Simulation summary

HSE predicts that Zr4NbC4 (I4/m) has a formation enthalpy of -0.88 eV/atom.
GGA-PBEsol gives Hf2GaN (P6_3/mmc) an elastic stiffness coefficient c33 of 276.3 GPa, an elastic stiffness coefficient c44 of 124.3 GPa, a Hill-averaged Poisson ratio of 0.239, an isotropic aggregate V_P of 5.111 km s⁻¹, a transverse elastic wave velocity in the polycrystal of 2.992 km s⁻¹ and a Debye temperature (elastic) of 399.4 K.
DFT-LDA gives Au5AgP (P4/mmm) a near-Fermi-level density of states (DOS, window half-width ≈ 0.2 eV) of 0.324 states/eV per atom.
GW (G0W0 from PBE) predicts that Se (C222_1) (-0.5% uniaxial strain along [100]) has a calculated minimum direct band gap of 1.893 eV. Experiment gives unstrained Se (P3221) a smallest direct gap of 1.95 eV (at an unstated temperature).